DFT results

At the HSE06+D3(BJ) level, Mg2HfSnO6 (R3) shows a computed lowest direct band-gap energy E_dir of 5.411 eV.
Experiment gives Na2ZnGe (Cmcm) a volume of 23.45 Å³/atom (167 K, diffraction). At the PET-MAD-S 1.6 (machine-learned potential) level, Na2ZnGe (Cmcm) shows a cell volume per atom of 23 Å³/atom.
According to DFT-PBEsol, Ti2BiAlO6 (P4/mmm) (remark: doubtful) has a density of states within about 0.2 eV of the Fermi energy of 0.113 states/eV per atom.
At the DFT-PBE level, NdPt5 (P6/mmm) (-1% uniaxial strain along [0001]) shows a computed bandgap energy of 0.0 eV.
At the vdW-DF-C09 level, Hf2WSiO8 (Pm) (at 4.5 GPa) shows a cell volume per atom of 11 Å³/atom.
At the EAM (force field) level, Ni3Co4Fe7 (Pm) shows a lowest q = 0 optical phonon frequency ν_opt (minus sign if imaginary) of 107.6 cm-1.
According to BLYP, NbRuC (P-62m) has a computed bandgap energy of 0.0 eV.
At the DFT (LDA) level, MoTaSSe3 (P3m1) (biaxial ε∥ = +0.5%, (0001) plane) shows a density of states within about 0.2 eV of the Fermi energy of 0.451 states/eV per atom.
Measurements on unstrained LiOH (P4/nmm) find a highest zone-centre phonon of 3678 cm⁻¹ (powder, infrared absorption). According to PBE+D3(BJ), anhydrous lithium hydroxide (P4/nmm) (uniaxial [110] strain of -0.8%) (remark: without LO-TO splitting) has an ω_max(Γ) of 3783 cm-1.
According to PET-OMat-S (machine-learned potential), Ni2RuSi6 (Immm) has a Hill-averaged shear modulus GH of 45.26 GPa and an E_VRH of 124.0 GPa.
At the DFT-PBEsol level, luzonite-type In0.25Ga0.75As (biaxial ε∥ = +2.4%, (001) plane) shows an average in-plane stress (tensile positive) of 2.153 GPa.
As measured, PtS2 (hexagonal, P-3m1) has a density of 7.85 g/cm³ (298 K). According to r2SCAN+D3(BJ), platinum disulphide (Pa-3) has a mass density of 8.653 g/cm³, an average nearest-neighbour interatomic distance of 2.395 Å, a cell length a of 5.838 Å and a shortest Pt nearest-neighbor distance of 2.395 Å.
At the DFT-PBE level, Al2InScN4 (P3m1) shows a formation energy per atom of -1.0 eV per atom.
At the HSE06@PBE level, a 2D form of SnNBr shows an electron affinity of 4.8 eV.
According to r2SCAN0, Ga2PSb (P-4m2) has a computed lowest direct band-gap energy E_dir of 1.787 eV.
According to optB88-vdW, ordered In0.25Ga0.75Se (Cm) (biaxial ε∥ = -1.6%, (100) plane) has a me* of 0.12 mₑ.